First-principles data

| Crystal | Space group | Case | Method | Remark | Result | lab value |
|---|---|---|---|---|---|---|
| SbSe | Cm | - | LDA | - | density of states within about 0.4 eV of the Fermi level 0.182 states/eV per atom | - |
| BaMn2Ge2 (barium manganese germanide) | I4/mmm | - | SOGGA | - | computed band gap 0.00 eV | - |
| Y-Ag-Al compound YAg6Al4 | P-6m2 | Au_Ag defect (11-fold site), substitution level 1/18 | AM05 | doubtful: it includes the strain energy of another functional's geometry | substitution energy -0.67 eV | - |
| nickel germanide | - | (10-10) thin film, thickness: approx. 10 Å | r²SCAN | - | computed band gap 0.00 eV | - |
| ScIn4N5 | I4/m | (100) surface, 3.6 Å film | GGA-PBEsol | doubtful | work function 4.48 eV | - |
| Ag-Zn-Ga compound Ag12Zn3Ga | P4/mmm | C_i^{×} defect, relative to the pure elements, supercell of 32 atoms | GGA-PBEsol | - | defect formation energy 3.30 eV | - |
| BaPdAgZn | R3m | (11-20) surface, 4.5 Å film | r2SCAN+D3(BJ)-ATM | - | surface energy 0.86 J/m2 | - |
| Ca-Mg compound CaMg8 | I4/mmm | - | r2SCAN+D3(BJ) | - | density of states within about 0.4 eV of the Fermi level 0.445 states/eV per atom | - |
| Zr6ZnSb2 | P-62m | - | GGA-PBEsol | - | lowest optical phonon at the zone centre (negative if imaginary) 98.46 cm⁻¹ | - |
| Sr8AsP5 | I-4 | neutral P vacancy (site 2 of 2), 28-atom cell, from the pure elements | GGA-PBEsol | - | defect formation energy 0.19 eV | - |
| Pd5Ag7 | C2/m | - | SevenNet-0 (machine-learned potential) | - | lowest optical phonon at the zone centre (negative if imaginary) 44.57 cm⁻¹ | - |
| 4Hc-tantalum diselenide | - | Ti_Ta defect (site 1 of 2), substitution level 1/16 | r2SCAN+D3(BJ) | doubtful: the cells may differ in a second way, such as a distortion that only some of them made, so their differences needn't come from the stated change | density of states within about 0.4 eV of the Fermi level 0.568 states/eV per atom | - |
| Ti-Pd-Sn compound TiPd12Sn3 | P4/mmm | Ga_Sn defect (site 2 of 2), substitution level 1/6 | r2SCAN+D3(BJ)+SOC | - | density of states within about 0.4 eV of the Fermi level 0.339 states/eV per atom | - |
| ordered BaSe0.5Te0.5 (010) surface | Pmmn | film 6.8 angstroms in thickness | SCAN+rVV10 | doubtful: it includes the strain energy of another functional's geometry | surface energy 0.36 J/m2 | - |
| Sc-Au-Ga compound Sc6Au5Ga | Cmmm | (010) facet, film 14.3 angstroms in thickness | optB88-vdW | - | work function 3.35 eV | - |
| V-Cr compound V4Cr5 | I4/mmm | (110) facet, film 12.2 angstroms in thickness | r2SCAN+rVV10 | - | work function 4.98 eV | - |
| Mg-Y-Pd compound MgYPd2 | P4/mmm | - | r2SCAN+D3(BJ) | - | volume 18.3 Å³/atom | - |
| PtPdTe2Se2 | P21/c | (010) surface, 16.3 Å film | rSCAN | doubtful: it includes the strain energy of another functional's geometry | surface energy 0.31 J/m2 | - |
| ScBaP2O8 | P-3m1 | Sb_P defect, substitution level 1/6 | GGA-PBEsol | - | substitution energy 5.62 eV | - |
| Hf2Ti5N7 (hafnium titanium nitride) | R-3m | O_N defect (site 1 of 4), doped with 3.57% oxygen | r2SCAN+SOC | - | density of states within about 0.4 eV of the Fermi level 0.379 states/eV per atom | - |
| spinel cadmium aluminate | - | - | PBEsol+D3 | doubtful: it includes the strain energy of another functional's geometry | energy of formation -2.56 eV/atom | formation enthalpy = -1917 kJ/mol (298 K, Kubaschewski's thermochemical tables) |
| Ta-Ni-Ga compound TaNiGa | P-6m2 | (11-20) facet, film 6.2 angstroms in thickness | GGA-PBEsol | - | work function 4.82 eV | - |
| Sr-Ca-Bi compound SrCa8Bi6 | R-3 | - | HISS+SOC | - | computed smallest direct gap 0.875 eV; hole mass (harmonic mean over directions) 0.178 m_e | - |
| La4AsTe7 | P-4m2 | neutral Te vacancy (site 3 of 5), 24-atom cell, from the pure elements | LDA | doubtful: it includes the strain energy of another functional's geometry | defect formation energy 0.63 eV | - |